Compound  Space group  System  Theory  Remark  Result  measured
GaI$_3$O$_9$  P6$_3$  -  DFT (LDA)  doubtful: it relaxed to a cell whose proportions differ from the given one's by over 8%  formation energy -0.65 eV per atom  -
B1 ClTl  -  -  DFT-PBEsol  without LO-TO splitting  highest zone-center phonon 77 cm⁻¹  ClTl (Pm-3m): zone-centre TO phonon 64 cm⁻¹ (far-infrared spectroscopy)
AlGeNa$_3$Se  Ima2  -  DFT-PBEsol  -  volume 24.8 Å³ per atom  -
AsGaInN  P3m1  +2.4% biaxial strain parallel to (0001)  PBE+D3  -  density of states within about 0.2 eV of the Fermi level 0.280 states/eV per atom; mean Fermi velocity 3.843 10⁵ m/s  -
α-Ga$_2$O$_3$  R-3c  under 3 GPa  HSE06@PBE  -  calculated band gap 4.21 eV  Ga2O3 (α, corundum, R-3c) at ambient pressure: band gap 5.1 eV
Hf$_2$Pt$_2$SSe$_7$  P3m1  +1.5% biaxial strain parallel to (0001)  PBE+D3(BJ)  -  density of states within about 0.4 eV of the Fermi level 0.155 states/eV per atom; energy relative to the unstrained cell 4.788 meV/atom; mean in-plane stress, positive in tension 2.310 GPa  -
F$_2$Ge  Pnma  +3% axial strain in the [010] direction  vdW-DF  doubtful  hole mass (harmonic mean over directions) 5.186 m_e  -
NbS$_4$Se$_4$TaW$_2$  P-6m2  +1.6% biaxial strain parallel to (0001)  GFN1-xTB (tight binding)  -  density of states within about 0.4 eV of the Fermi level 0.544 states/eV per atom; energy relative to the unstrained cell 5.072 meV/atom; mean in-plane stress, positive in tension 2.797 GPa  -
NbHfSr2O6  P4/mmm  -  DFT (LDA)  -  formation energy -3.42 eV per atom  -
Cr$_3$Fe$_3$Ir$_2$ intermetallic  P-6m2  -  SevenNet-l3i5 (machine-learned potential)  -  volume 12.2 Å³ per atom  -
lithium niobium oxide Li$_4$NbO$_4$  I4/m  -  DFT-PBE  -  formation energy -2.20 eV per atom  -
yttrium scandium aluminum nitride Y$_2$ScAlN$_4$  R3m  R3m site ordering, fraction of unlike pairs = 10%  LAK  doubtful: it includes the strain energy of another functional's geometry  formation energy -1.60 eV per atom  -
MoSn$_2$ intermetallic  P6$_2$22  -  AM05  -  formation energy 0.09 eV per atom  -
lead indium tantalum oxide Pb$_2$InTaO$_6$  I4/m  -  MACE-MPA-0 (machine-learned potential)  -  volume 14.2 Å³ per atom  -
copper cadmium phosphide Cu$_2$Cd$_3$P$_{10}$  R3m  +0.5% axial strain in the [1-100] direction  DFT-PBEsol  doubtful  electron effective mass 0.22 electron masses  -
molybdenum tungsten sulfide MoWS$_4$  P-6m2  -  GW (G0W0@LDA)  -  calculated band gap 1.20 eV  MoWS4 (alloy, P63/mmc): band gap 1.4 eV (photoluminescence at ambient conditions)
PbSiC2  P3m1  on the lattice of SnSiC2  DFT-PBEsol  -  hole mass (harmonic mean over directions) 0.425 m_e  -
sphalerite-type CdTe  -  -4.5% axial strain along [111] at fixed cross-section  Stillinger-Weber (force field)  -  lowest optical phonon at the zone centre (negative if imaginary) 174.7 cm⁻¹  -
wurtzite AlN  -  -  DFT-PBE  -  volume 10.6 Å³ per atom  volume 10.43 Å³/atom (diffraction)
tin mercury zinc sulfide SnHg$_2$Zn$_2$S$_5$  Imm2  -  DFT-r2SCAN  -  formation energy -0.48 eV per atom  -
MoSSe  -  free-standing 2D crystal  DFT-r2SCAN  doubtful  ionization energy 5.47 eV  -
rock-salt PbTe  Fm-3m  -  DFT-r2SCAN  -  volume 34.7 Å³ per atom  volume 33.90 Å³/atom (diffraction)
CaO$_6$SnSrTi  Pmmm  -  DFT-PBEsol  -  volume 12.4 Å³ per atom  -
gallium scandium aluminum nitride Ga$_3$ScAl$_2$N$_6$  P31m  +1% biaxial strain parallel to (0001)  DFT-PBE  -  hole mass (harmonic mean over directions) 1.055 m_e  -